How well do first-principles methods describe melilite-type Ba2MgGe2O7?

Static dielectric constant: calculated: r²SCAN 8.48 | expt.: 7.76 (polycrystal, microwave dielectric measurement)